How well do first-principles methods describe BaLiP (P63/mmc)?

### Lattice constant c
| source | value | notes |
|---|---|---|
| experiment | 8.605 Å | diffraction cell quoted from ICSD 416890 |
| DFT (PBEsol) | 8.538 Å | calculated |
| DFT (r2SCAN) | 8.723 Å | calculated |
| hybrid DFT (HSE06) | 8.685 Å | calculated |

### Lattice constant a
| source | value | notes |
|---|---|---|
| experiment | 4.5 Å | diffraction cell quoted from ICSD 416890 |
| DFT (PBEsol) | 4.474 Å | calculated |
| hybrid DFT (HSE06) | 4.497 Å | calculated |
| DFT (r2SCAN) | 4.509 Å | calculated |